{"formula": "MnFeCo3Pt3", "sg": "P4mm", "case": "in the unit cell of MnFeCo3Ni3", "xc": "WC", "calculated bandgap energy [eV]": 0.00}
{"formula": "MgCdGa2Al2O8", "sg": "Imm2", "xc": "GGA-PBEsol", "hole effective mass (harmonic mean over directions) [m₀]": 2.707}
{"formula": "Ru (ruthenium metal)", "sg": "Fm-3m", "xc": "GGA-PBE", "a-axis lattice constant [angstrom]": 3.810, "crystallographic density Dx [g/cm³]": 12.14, "average nearest-neighbor distance [angstrom]": 2.694, "measured": "Ru (hexagonal, P63/mmc): density = 12.41 g/cm³ (293 K)"}
{"formula": "monoclinic RhBi2", "case": "+3% (001) biaxial strain, out-of-plane dimension fixed", "xc": "DFT-LDA", "density of states within about 0.4 eV of the Fermi energy [states/eV per atom]": 0.437}
{"formula": "BaSi (barium monosilicide)", "sg": "Cmcm", "case": "-1.5% (001) biaxial strain", "xc": "GGA-PBE", "volume [Å^3/atom]": 31.1, "measured": "unstrained BaSi (Cmcm): volume = 30.97 Å³/atom (diffraction)"}
{"formula": "Co2SiGe", "sg": "Pmc2_1", "case": "uniaxial strain ε = +0.8% along [100]", "xc": "GGA-PBE", "calculated bandgap energy [eV]": 0.00}
{"formula": "Al2InGaO6", "sg": "P-6m2", "xc": "SevenNet-0 (machine-learned potential)", "elastic tensor component C11 [GPa]": 234.2, "elastic tensor component C12 [GPa]": 251.6, "elastic tensor component C13 [GPa]": 91.76, "elastic tensor component C33 [GPa]": 259.7, "elastic tensor component C44 [GPa]": 67.53}
{"formula": "SnGeTe4", "case": "sheet", "xc": "GGA-PBEsol", "density of states within about 0.2 eV of the Fermi energy [states/eV per atom]": 0.585}